First-principles data

- PdCs2Te2 [#71]: WC volume 37.0 Å³/atom
- BiRbFr2H2F4 [#139]: PBEsol (remark: doubtful: the cell and its end members may not have kept one structure) energy of mixing from Fr2RbBiF6 and Fr2RbBiH6 in the Fm-3m structure 31.45 meV/atom
- ordered Sn0.5Ge0.5O2 [#119], ε_biax = -1.6% in the (001) plane: WC computed smallest direct gap 1.964 eV
- magnesium sulfide [#160]: HISS computed band gap 5.13 eV
- YLaCa2 [#99]: WC density of states within about 0.2 eV of the Fermi level 1.425 states/eV per atom, mean Fermi velocity 1.735 10⁵ m/s
- LaBiO2S [P21/m]: r²SCAN highest zone-centre vibration of the computed cell 459.8 cm⁻¹
- W3Ta [#129]: LDA computed band gap 0.00 eV
- Ba2HFCl2 [P-4m2]: HSE06 volume 23.4 Å³/atom
- AuLa2Si [#38]: PBEsol lowest optical phonon at the zone centre (negative if imaginary) 77.23 cm⁻¹, electron-phonon coupling constant λ 0.856, electrons' mean free path at 300 K 1.989 nm
- Ga2GeTe [#122], ε_biax = +1% in the (001) plane: CAM-B3LYP volume 27.1 Å³/atom
- Mg8BaAs6 [#148]: PBEsol computed band gap 1.05 eV
- CuPtF6 [R-3]: r²SCAN formation energy -1.63 eV/atom
- SrOBr [#12]: LDA formation energy -2.34 eV/atom
- ordered Hg0.5Cd0.5Se [#160]: HSE06 computed smallest direct gap 0.476 eV
- In3Nb2HfTi6 [#65], +2.4% (001) biaxial strain, out-of-plane dimension fixed: rev-vdW-DF2 density of states within about 0.4 eV of the Fermi level 1.260 states/eV per atom
- PbZnCu2Se4 [#82]: LDA density of states within about 0.2 eV of the Fermi level 0.296 states/eV per atom
- InLuFr2I6 [#225]: PBEsol hole mass (harmonic mean over directions) 0.457 m_e, shear modulus (Hill average) 4.49 GPa, Young's modulus (Hill average) 12.21 GPa, elastic constant C11 35.42 GPa, elastic constant C12 4.19 GPa
- ordered Cd0.75Zn0.25Pt [#139]: optPBE-vdW formation energy -0.35 eV/atom
- orthorhombic silicon disulfide [#72], uniaxial [010] strain of -2.25%: r2SCAN+D3(BJ) lattice constant a 5.584 Å, lattice constant b 9.364 Å, lattice constant c 5.518 Å, density 2.123 g/cm³, mean distance to the nearest neighbour 2.129 Å, shortest distance from S to its first shell of neighbours 2.129 Å; vs experimental value: SiS2 (Ibam): a = 5.564 Å (structure determination, on the paper's own axes); unstrained SiS2 (orthorhombic, Ibam): density 2.02 g/cm³
- YLi2RbCl6 [#148]: r²SCAN volume 29.3 Å³/atom
- InZnPt2Sr [#119]: PET-OMAD-S (machine-learned potential) elastic constant C44 28.73 GPa, Poisson's ratio (Hill average) 0.378, longitudinal speed of sound in a polycrystal 3.489 km/s, transverse speed of sound in a polycrystal 1.545 km/s, elastic Debye temperature 188.2 K
- AlRhTi [#194]: r²SCAN density of states within about 0.2 eV of the Fermi level 0.649 states/eV per atom
- ZnZrHfN [#12]: r2SCAN+SOC (remark: doubtful: it includes the strain energy of another functional's geometry) energy of mixing from Hf2ZnN and Zr2ZnN in the R-3m structure -14.45 meV/atom
- InZnAu2Mg [#156]: AM05 computed band gap 0.00 eV